Simulation summary

Formula	Symmetry	System	Functional	Remark	Result	expt.
LaZn	Pm-3m	-	PBE	-	density of states N(E) averaged over approximately E_F ± 0.2 eV 1.017 states/eV per atom; mean carrier speed at the Fermi energy 4.250 10⁵ m/s	-
WCeSr2S6	P4/mmm, no. 123	-	rSCAN	-	density of states N(E) averaged over approximately E_F ± 0.2 eV 0.461 states/eV per atom	-
TiAl	P2/m	+4.5% shear strain between [001] and [010]	rev-vdW-DF2	-	density of states N(E) averaged over approximately E_F ± 0.2 eV 0.708 states/eV per atom	-
Zn	I-43d, no. 220	-	LDA	-	density of states N(E) averaged over approximately E_F ± 0.2 eV 0.313 states/eV per atom	-
WSiO4	P4/mmm, no. 123	pressure: 5 GPa	PBEsol	-	density of states N(E) averaged over approximately E_F ± 0.2 eV 0.503 states/eV per atom	-
γ-TiH	P42/mmc, no. 131	(001) plane strained biaxially by +3%, remaining dimensions unchanged	r2SCAN	-	density of states N(E) averaged over approximately E_F ± 0.2 eV 0.518 states/eV per atom; mean carrier speed at the Fermi energy 2.687 10⁵ m/s	-
ordered Sr0.5Ca0.5RuO3	P4/mmm, no. 123	pressure: 12 GPa	revPBE	doubtful	density of states N(E) averaged over approximately E_F ± 0.2 eV 0.452 states/eV per atom; largest local spin magnetic moment μ_spin 1.111 μB	-
CrW4	R-3m, no. 166	biaxially strained by -1% in the (11-20) plane	PBEsol	-	density of states N(E) averaged over approximately E_F ± 0.2 eV 0.544 states/eV per atom; strain energy 5.093 meV atom⁻¹; average of the two in-plane principal stresses (tension taken as positive) -5.493 GPa	-
AlAgCoSb	Pmn21, no. 31	-	PBE	-	density of states N(E) averaged over approximately E_F ± 0.2 eV 0.556 states/eV per atom	-
CuSr2O2I2	I4/mmm, no. 139	-2.4% [110] uniaxial strain, lateral dimensions fixed	PBE+D3(BJ)	doubtful	density of states N(E) averaged over approximately E_F ± 0.2 eV 0.137 states/eV per atom	-
Sn2Si3CGe4	Imm2, no. 44	biaxially strained by +1% in the (001) plane	SCAN	-	density of states N(E) averaged over approximately E_F ± 0.2 eV 0.097 states/eV per atom	-
GeBiGaSe4	I-4m2, no. 119	lattice parameters set to GeBiSbSe4 values	PBEsol	doubtful	density of states N(E) averaged over approximately E_F ± 0.2 eV 0.201 states/eV per atom	-
Fe3TiN	Pm-3m, no. 221	-	optB88-vdW	-	density of states N(E) averaged over approximately E_F ± 0.2 eV 0.742 states/eV per atom; electron spin polarization in an energy window around E_F 35.77 %; largest local spin magnetic moment μ_spin 0.661 μB	-
δ′-Ti2N	I41/amd	-	revTPSS	-	density of states N(E) averaged over approximately E_F ± 0.2 eV 0.454 states/eV per atom	-
Mn2As	P4/nmm, no. 129	antiferromagnetic order between adjacent (110) planes	LDA	-	density of states N(E) averaged over approximately E_F ± 0.2 eV 0.613 states/eV per atom; electron spin polarization in an energy window around E_F 35.89 %; largest local spin magnetic moment μ_spin 3.371 μB	Mn2As (Cu2Sb (C38) type, P4/nmm): ordered moment 3.7 μB (for Mn, 298 K, A site, neutron diffraction)
WTaS2Se2	P3m1, no. 156	pressure: 4 GPa	PBE+D3(BJ)	-	density of states N(E) averaged over approximately E_F ± 0.2 eV 0.435 states/eV per atom	-
body-centered tetragonal In	-	-	PBE	-	density of states N(E) averaged over approximately E_F ± 0.2 eV 0.439 states/eV per atom; mean carrier speed at the Fermi energy 15.32 10⁵ m/s	-
SnZnN2	P-6m2, no. 187	-	PBE+D3(BJ)	-	density of states N(E) averaged over approximately E_F ± 0.2 eV 0.262 states/eV per atom; mean carrier speed at the Fermi energy 2.862 10⁵ m/s	-
Ca2Ge	P63/mmc, no. 194	-	WC	-	density of states N(E) averaged over approximately E_F ± 0.2 eV 0.088 states/eV per atom	-
VHfAsP	Imm2, no. 44	lattice parameters set to TaVAsP values	vdW-DF-cx	-	density of states N(E) averaged over approximately E_F ± 0.2 eV 0.817 states/eV per atom; mean carrier speed at the Fermi energy 2.066 10⁵ m/s; largest local spin magnetic moment μ_spin 0.000 μB	-
Ru2ScY4Mg	R-3m, no. 166	-	PBE	-	density of states N(E) averaged over approximately E_F ± 0.2 eV 1.009 states/eV per atom	-
IrCoTi	Imma, no. 74	-	vdW-DF-cx	-	density of states N(E) averaged over approximately E_F ± 0.2 eV 1.319 states/eV per atom	-
Sn2GePb	P3m1, no. 156	-	PBEsol	-	density of states N(E) averaged over approximately E_F ± 0.2 eV 0.205 states/eV per atom; mean carrier speed at the Fermi energy 4.133 10⁵ m/s	-
α-Co	-	-	r2SCAN	-	density of states N(E) averaged over approximately E_F ± 0.2 eV 0.773 states/eV per atom; electron spin polarization in an energy window around E_F -68.76 %; largest local spin magnetic moment μ_spin 1.934 μB	ordered moment 1.71 μB (powder, for Co)